When Li8Mn3Ge4O15 (space group Cm) is calculated with r²SCAN+U, the ΔEf is -2.13 eV atom⁻¹.
We ran r2SCAN on the Co7H(0001) surface (space group #166) and found that its vacuum work function is 5.01 eV.
We ran r2SCAN on RbLuSb2O7 (space group #74) and found that its computed electronic band gap is 2.31 eV.
When Sr4Ru2WO12 (space group R-3) is calculated with r2SCAN, the spin-spiral energy gain over the lowest collinear state is 1.9 meV per magnetic atom, the spin-spiral rotation angle per unit length is 209 ° per nm and the modulation period of the spiral spin structure is 17 angstrom.
When TiCo3B2 (space group #166) is calculated with r2SCAN, the net magnetic moment μ is 0.00 μB per atom.
We ran HSE06+D3 on YMnTe3 (space group P2/m) (remark: the magnetic order is undecided) and found that its maximum local magnetic moment is 4.47 μB and its saturation magnetisation μ_0M_s is 0.00 T.
We ran r2SCAN on Mg2Nb3W5 (space group #63) and found that its ΔEf is -0.02 eV atom⁻¹.
We ran r2SCAN on MgWB4 (space group #191) and found that its atomic volume is 9.0 Å^3/atom.
We ran derived from r²SCAN and from diffusion Monte Carlo on cohesion (with LDA's fixed nodes) on calcite-type AlBO3 and found that its E_coh/V (DMC) is 0.834 eV/Å³.
When Hf4TaBC4 (space group #87) is calculated with r2SCAN, the shear modulus is 185 GPa and the Young's modulus (Y) is 444 GPa.
We ran r²SCAN+rVV10 on CoGaSe3 (space group #15) and found that its atomic volume is 26.2 Å^3/atom.
We ran r2SCAN on NbO2F (space group #74) and found that its net magnetic moment μ is 0.00 μB per atom.
We ran r²SCAN+rVV10 on the Y2Rh2IrAuHg2(100) surface (space group #47) and found that its E_surf is 1.67 J/m2.
We ran DD-RSH-CAM with spin-orbit coupling on SnGeSeS (space group P21/m) and found that its computed electronic band gap is 1.21 eV.
When Sb2Se3 (space group #64) is calculated with SCAN, the atomic volume is 28.3 Å^3/atom. Experiment gives Sb2Se3 (Pnma) a volume of 26.92 Å³/atom (diffraction).
We ran r²SCAN+rVV10 on PbPaTe (space group #139) and found that its ΔEf is -0.65 eV atom⁻¹.